Computed values

| Crystal | Space group | System | Theory | Result | experiment |
|---|---|---|---|---|---|
| NbLiF<sub>6</sub> | R-3 | O substitutional on F, 16.7% O-doped | DFT-PBEsol | lattice constant a 5.512 Å; lattice constant c 13.48 Å; mean distance from the doped site to its 2 nearest neighbours 2.017 Å; change in volume per atom -0.382 % | - |
| Sc<sub>6</sub>As<sub>2</sub>P<sub>3</sub>S | P-1 | Zr substitutional on Sc (next to 1 As, 3 P and 2 S), 1 out of 18 | DFT-r2SCAN | lattice constant a 3.785 Å; lattice constant b 7.574 Å; lattice constant c 8.462 Å; mean distance from the doped site to its 6 nearest neighbours 2.675 Å; change in volume per atom -0.097 % | - |
| D03 GaFe<sub>3</sub> | - | Pt substitutional on Fe (next to 4 Fe and 4 Ga), 1 out of 24 | DFT-r2SCAN | lattice constant a 5.816 Å; mean distance from the doped site to its 8 nearest neighbours 2.574 Å; change in volume per atom 1.119 % | - |
| Os<sub>2</sub>B<sub>3</sub> | P6<sub>3</sub>/mmc | Mo substitutional on Os, 1 out of 16 | DFT-r2SCAN | lattice constant a 2.920 Å; lattice constant c 12.96 Å; mean distance from the doped site to its 7 nearest neighbours 2.212 Å; change in volume per atom 0.023 % | - |
| NaK<sub>3</sub>P<sub>2</sub>O<sub>6</sub>F<sub>2</sub> | P-3m1 | - | DFT-HSE06 | lattice constant a 5.789 Å; lattice constant c 7.425 Å | a = 5.761, c = 7.374 Å (diffraction) |
| rock salt PuTe | - | - | DFT-PBEsol | lattice constant a 6.172 Å; density 10.50 g/cm³; mean distance to the nearest neighbour 3.086 Å; shortest distance between two atoms 3.086 Å | a = 6.177 Å (NaCl type, 298 K), density 10.33 g/cm³ (NaCl type, from X-ray cell) |
| As<sub>2</sub>S<sub>5</sub> | Fdd2 | - | DFT-HSE06 | lattice constant a 11.48 Å; lattice constant b 23.00 Å | - |
| Chevrel-phase Mo<sub>3</sub>S<sub>4</sub> | - | I substitutional on S (4-fold site), 1 out of 16 | DFT-r2SCAN | lattice constant a 9.358 Å; lattice constant c 11.03 Å; mean distance from the doped site to its 4 nearest neighbours 2.824 Å; change in volume per atom 3.773 % | - |